Calculated properties

We ran HSE06, corrected for spin-orbit coupling on ottemannite Sn₂S₃ and found that its calculated minimum direct band gap is 1.70 eV. When tetragonal Rh₂VSn (I4/mmm, #139) is calculated with OFR2, the spin contribution to the V magnetic moment is 1.26 Bohr magnetons. When cubic Cu₃N is calculated with B3LYP, the volume per atom is 14 A^3/atom. When it is measured, the volume is 13.87 Å³/atom (diffraction). When LiInS2 (Pna21) is calculated with HSEsol, the calculated minimum direct band gap is 3.32 eV. In the lab, LiInS2 (Pna21) shows a band gap of 3.54 eV (single crystal).